1. InGaAsSb (R3m): PET-MAD-S 1.6 (machine-learned potential) cell volume per atom 29 Å3/atom
2. CaCdI₄ (calcium cadmium iodide) (P2/m, No. 10): PBE+D3(BJ) cell volume per atom 37 Å3/atom
3. As1 In3 P2 (Cc, No. 9): PBEsol cell volume per atom 26 Å3/atom
4. Fe₂PtNi₉ intermetallic (Cmmm, No. 65): SevenNet-0 (machine-learned potential) cell volume per atom 11 Å3/atom
5. ZnAl2S4 (Fd-3m): LDA cell volume per atom 18 Å3/atom [expt.: volume = 17.88 Å³/atom (diffraction)]
6. Si3Ge3N8 (Pm): SevenNet-l3i5 (machine-learned potential) cell volume per atom 12 Å3/atom
7. In₃AlSb₄ (indium aluminum antimonide) (Pmm2, No. 25): MACE-MPA-0 (machine-learned potential) cell volume per atom 34 Å3/atom
8. chromium orthoniobate (I4̄m2, No. 119): MACE-MPA-0 (machine-learned potential) cell volume per atom 13 Å3/atom
9. In₂Ga₃As₅ (indium gallium arsenide) (I4̄m2, No. 119): PBEsol cell volume per atom 25 Å3/atom
10. aluminum orthoniobate (I4̄m2, No. 119): r²SCAN cell volume per atom 11 Å3/atom
11. Ge2 Si1 Sn1 (Cm, No. 8): PET-OMAD-S (machine-learned potential) cell volume per atom 25 Å3/atom
12. Sr3TiMoO8 (R3m): PBEsol cell volume per atom 15 Å3/atom
13. PdNiGe₂ (palladium nickel germanide) (P2₁/m, No. 11): PET-OMat-S (machine-learned potential) cell volume per atom 15 Å3/atom
14. CuGaSe2 (P4/mmm): PBEsol cell volume per atom 18 Å3/atom [expt.: CuGaSe2 (I-42d): volume = 21.76 Å³/atom (293 K, diffraction)]
15. Al1 As2 In4 P3 (Cm, No. 8): GFN1-xTB (tight binding) cell volume per atom 26 Å3/atom
16. CuNi3 (Pm-3m): MEAM (force field) cell volume per atom 11 Å3/atom
17. MnCo₃Pt₂Ni₂ intermetallic (C2/m, No. 12): PBEsol cell volume per atom 12 Å3/atom
18. S1 Se4 Zn5 (I4̄m2, No. 119): Stillinger-Weber (force field) cell volume per atom 22 Å3/atom
19. Al2 As3 Ga3 P1 Sb1 (Cm, No. 8): PBE cell volume per atom 24 Å3/atom
20. CoNiAl₂ intermetallic (P4/mmm, No. 123): PET-OMat-S (machine-learned potential) cell volume per atom 12 Å3/atom
21. full-Heusler MnCo₂Si: PBEsol cell volume per atom 11 Å3/atom [expt.: volume = 11.09 Å³/atom (diffraction)]
22. RuSi₂ (ruthenium silicide) (Fm3̄m, No. 225): r²SCAN cell volume per atom 15 Å3/atom
23. Cl6 Cs2 Si1 (Fm3̄m, No. 225): SevenNet-l3i5 (machine-learned potential) cell volume per atom 32 Å3/atom
24. Co1 O1 S1 Zn1 (P3m1, No. 156): PBEsol cell volume per atom 15 Å3/atom